Computed values

orthorhombic Bi1 Sb1 Se1 Te2 [Imm2, no. 44] / PBE / density of electronic states g(E) within roughly 0.2 eV on either side of the Fermi level 0.647 states/eV per atom
Ti3MoRuCo [P4mm], +1% biaxial strain in the (001) plane / PBE / net spin moment 0.05 μ_B/atom
spinel magnesium gallium oxide [Fd-3m, no. 227] / PBE / mass density 5.015 g cm⁻³ / average nearest-neighbour interatomic distance 2.000 Å / unit cell dimension a 8.450 Å / minimum nearest-neighbour distance for Ga 2.023 Å [expt.: density 5.298 g/cm³ (spinel, X-ray density), a = 8.28 Å (spinel, polycrystal)]
rhombohedral Cd1 Pb1 Se2 [R-3m, no. 166] / PBE / electron band mass 0.18 m_0
orthorhombic Ba2 Br2 O1 [Ibam, no. 72] / LDA / mass density 5.160 g cm⁻³ / average nearest-neighbour interatomic distance 2.774 Å / unit cell dimension a 7.027 Å / length of lattice vector b 12.83 Å / lattice constant c 6.433 Å / average distance from the Br site to its 10 nearest neighbors 3.533 Å [expt.: a = 7.269, b = 13.004, c = 6.586 Å (re-indexed published powder X-ray pattern, on the paper's own axes)]
K2NaCl3 [I4/mmm], -3% biaxial strain in the (001) plane, other dimensions held / r2SCAN / direction-averaged hole mass m_h (harmonic mean) 1.820 m_0
orthorhombic Mo1 N2 Ti3 [Imm2, no. 44], +1.5% uniaxial strain along [001] / PBEsol / average volume per atom 12.3 A^3/atom
monoclinic Ag3 Pd3 Sn2 [Pm, no. 6] / PET-OMat-S (machine-learned potential) / average volume per atom 19.2 A^3/atom